DFT results

Sn4ZnTe5 (space group I4/mmm)
functional: PET-OMat-S (machine-learned potential)
average volume per atom: 31.3 Å3/atom

AgW3 (space group Fm-3m)
functional: PET-OMat-S (machine-learned potential)
formation enthalpy: 0.66 eV/atom

WPt<sub>2</sub>Ni<sub>2</sub> (space group C2/m)
functional: RPA@r2SCAN
formation enthalpy: -0.21 eV/atom

MnFe<sub>3</sub>PtNi (space group Pmm2)
functional: TM
remark: doubtful: it includes the strain energy of another functional's geometry
formation enthalpy: -0.05 eV/atom

Ti6ZnGa (space group Pm-3)
functional: PET-OMat-S (machine-learned potential)
minimum optical phonon frequency ω<sub>min</sub> at the Γ point (imaginary modes negative): 139.6 cm-1

AlH3 (space group R-3c), at 20 GPa
functional: LDA
average volume per atom: 5.9 Å3/atom
observed: AlH3 (Pnnm) at ambient pressure: volume 9.52 Å³/atom (293 K, diffraction)

Au<sub>5</sub>SbS<sub>4</sub> (space group P-1)
functional: PET-MAD-S 1.6 (machine-learned potential)
VRH shear modulus G: 14.34 GPa
Young's modulus E in the Hill approximation: 38.29 GPa
ν (Hill average): 0.336
speed of sound (longitudinal, polycrystalline): 2.511 km s⁻¹
isotropic aggregate V<sub>S</sub>: 1.249 km s⁻¹
Debye temperature from elastic wave velocities: 148.2 K

CrMnGe (space group P6<sub>3</sub>/mmc)
functional: r2SCAN
remark: doubtful
net magnetization: 1.68 μB per atom

ZrVSi (space group P-62m), on the lattice of ZrTiSi
functional: HSE06
calculated bandgap: 0.00 eV

B19 MoRh (space group Pmma), uniaxially strained by -1.2% along [100]
functional: vdW-DF-cx
calculated bandgap: 0.00 eV
observed: unstrained MoRh (phase not stated): band gap 0 eV (a metal, no gap)

Ge2 Mg1 O7 Ti1 (space group C2)
functional: HSE06
calculated bandgap: 5.29 eV

Ti<sub>2</sub>CrCN<sub>2</sub> (space group Fmm2), at 12 GPa
functional: r2SCAN+rVV10
density of states within about 0.4 eV of the Fermi energy: 0.253 states/eV per atom
largest local magnetic moment (spin contribution): 2.205 Bohr magnetons

Cs<sub>2</sub>Hg<sub>2</sub>Br<sub>2</sub>I<sub>3</sub>Cl (space group Pm), +1.6% uniaxial deformation along [001], cell otherwise fixed
functional: PBEsol
ΔE vs. the undeformed cell: 0.087 meV atom⁻¹
uniaxial normal stress (compression negative): 0.072 GPa

LaTaN<sub>2</sub>O (space group P4mm)
functional: r2SCAN
effective mass of electrons: 0.22 m₀

Ba<sub>3</sub>Ga<sub>4</sub>Sn<sub>2</sub> (space group C2/m)
functional: SevenNet-l3i5 (machine-learned potential)
minimum optical phonon frequency ω<sub>min</sub> at the Γ point (imaginary modes negative): 36.69 cm-1

TiSn2Te6 (space group R-3), R-3 order with 67% unlike pairs
functional: r2SCAN+D3(BJ)
density of states within about 0.4 eV of the Fermi energy: 0.624 states/eV per atom

Bi<sub>2</sub>Se<sub>2</sub>Te (space group R3m)
functional: r2SCAN+D3(BJ)
crystal density: 7.577 g/cm³
nearest-neighbor distance averaged over all atoms: 2.971 Å
lattice parameter a: 4.223 Å
c: 29.95 Å
minimum pair distance r<sub>min</sub> around Bi sites: 2.873 Å
observed: Bi2Se2Te (skippenite, R-3m): density 7.94 g/cm³ (calculated from X-ray cell)

Cd<sub>3</sub>ZnS<sub>2</sub>Te<sub>2</sub> (space group R3m), (0001) plane strained biaxially by +1%
functional: PET-MAD-S 1.6 (machine-learned potential)
average volume per atom: 28.8 Å3/atom

Al<sub>6</sub>N<sub>3</sub>PAs<sub>2</sub> (space group P3m1)
functional: r2SCAN
crystal density: 3.417 g/cm³
nearest-neighbor distance averaged over all atoms: 2.052 Å
lattice parameter a: 3.525 Å
c: 34.76 Å

Hf2Cu2GeSiAs2 (space group P-4m2)
functional: r2SCAN+SOC
calculated bandgap: 0.00 eV

Ni3In (space group P63/mmc), +4.5% biaxial strain in the (0001) plane
functional: PBEsol
strain component in the direction normal to (0001): -3.380 %

Mg<sub>3</sub>Ag<sub>2</sub>P<sub>2</sub>Te (space group P4/mmm)
functional: r2SCAN
formation enthalpy: -0.36 eV/atom

ZnCdSbN<sub>3</sub> (space group Cm)
functional: r2SCAN
average volume per atom: 14.5 Å3/atom

SrCa<sub>2</sub>MoN<sub>4</sub> (space group Pmn2<sub>1</sub>), at 8 GPa
functional: r2SCAN
average volume per atom: 14.3 Å3/atom